Simulation summary

K2SiBrI5 (I4mm)
functional: LDA
volume: 34.3 Å³/atom

pyrite-type palladium disulfide (Pa-3)
functional: PBE+D3(BJ)
volume: 17.0 Å³/atom
measured: PdS2 (Pbca): volume = 18.99 Å³/atom (diffraction)

Mn7Ni8Sn (R-3m)
functional: PBE
volume: 12.8 Å³/atom

BeHg3Zn2Se6 (Cm)
functional: PET-MAD-S 1.6+D3(BJ) (machine-learned potential)
volume: 24.6 Å³/atom

AgCrS2 (silver chromium disulfide) (C2/m)
functional: PBEsol
volume: 18.0 Å³/atom
measured: AgCrS2 (R3m): volume = 17.93 Å³/atom (4 K, diffraction)

Pb3HgNbP4 (P-43m), at 8 GPa
functional: PBEsol
volume: 24.8 Å³/atom

vacancy-ordered double perovskite rubidium hafnium chloride (Fm-3m)
functional: PBE
volume: 31.4 Å³/atom

Al5InWO12 (P1), +1% biaxial strain in the (001) plane
functional: PBE
volume: 10.0 Å³/atom